DFT results

## Ca6NAsBi2 (Fm-3m, #225)
r²SCAN results
atomic volume: 28 Å3/atom

## NbHfPt2Te8 (C2/m, #12)
r2SCAN+SOC results
remark: doubtful: it includes the strain energy of another functional's geometry
formation enthalpy: -0.5 eV/atom

## KOsOBr4 (C2/m), -0.8% uniaxial strain along [001]
rev-vdW-DF2 results
N(E) within ~0.2 eV of EF: 0.933 states/eV per atom

## La2Pd4Al3Si (P-4m2, #115), +0.8% biaxial strain in the (100) plane
optB86b-vdW results
remark: doubtful
N(E) within ~0.2 eV of EF: 0.630 states/eV per atom

## HfTi2Si3 (C2/c, #15)
SCAN results
N(E) within ~0.4 eV of EF: 0.393 states/eV per atom

## TiCu5 (F-43m), +1.5% uniaxial strain along [110]
r2SCAN+D3(BJ) results
N(E) within ~0.2 eV of EF: 0.664 states/eV per atom
strain-induced change in total energy: 1.685 meV/atom
tension-positive uniaxial stress: 2.914 GPa

## Ni (Fm-3m), -1.5% uniaxial strain along [111]
TPSS results
atomic volume: 10 Å3/atom
measured: unstrained Ni (Fm-3m): volume = 10.94 Å³/atom (diffraction)

## C6Al2Cl10N2S4 (P-1), at 4.5 GPa
r2SCAN+rVV10 results
remark: doubtful: the cell isn't fully relaxed
effective mass of electrons: 1.66 mₑ

## P (R-3m), +2.4% uniaxial strain along [0001], other dimensions held
PBE0 results
calculated Eg^dir: 4.874 eV
measured: unstrained P (black phosphorus (orthorhombic), Cmce): band gap = 0.33 eV (4.4 K, scanning tunneling spectroscopy)

## TiWNi2Si2 (P21/m, #11), at 7.5 GPa
GGA-PBEsol results
N(E) within ~0.4 eV of EF: 0.605 states/eV per atom

## Ni2PtAl3 (P3m1, #156)
PET-MAD-S 1.6 (machine-learned potential) results
atomic volume: 13 Å3/atom

## Ti4AlN3 (P63/mmc), +3.6% shear strain between [1-100] and [11-20]
HSE results
calculated E_gap: 0.0 eV
measured: unstrained Ti4AlN3 (P63/mmc): band gap = 0 eV (a metal, no gap)

## ScBiO3 (C2/m)
DD-RSH-CAM results
calculated Eg^dir: 4.694 eV

## SnCu3O4 (Amm2, #38)
MACE-MPA-0 (machine-learned potential) results
relative energy E_rel (reference: I-42m ordering): 32.48 meV/atom

## MnCo (Pm-3m), +3% uniaxial strain along [001]
PBEsol+DMFT results
largest local d moment surviving at long times in the paramagnet: 3.130 Bohr magnetons
largest instantaneous d-shell moment m_inst: 3.388 Bohr magnetons

## AgInTe2 (silver indium telluride) (Pna21, #33)
r²SCAN results
formation enthalpy: -0.4 eV/atom
measured: AgInTe2 (I-42d): formation enthalpy = -123 kJ/mol